{"formula": "NaZnF3", "sg": "Pnma", "xc": "CHGNet 0.3.0+D3(BJ) (machine-learned potential)", "volume [Å³/atom]": 11.9, "experiment": "volume 11.72 Å³/atom (293 K, diffraction)"}
{"formula": "Bi1 Sb1 Sn1 Te4", "sg": "R3m", "case": "Ge at the Bi position (Ge(Bi)), 1/4 substitution", "xc": "rev-vdW-DF2", "lattice constant a [Å]": 4.355, "lattice constant c [Å]": 41.67, "mean distance from the doped site to its 6 nearest neighbours [Å]": 3.067, "change in volume per atom [%]": -2.198}